cubic cesium trichlorostannate in Pm-3m, No. 221 by AM05 => average volume per atom 34.6 Å3/atom [expt.: volume = 33.35 Å³/atom (diffraction)]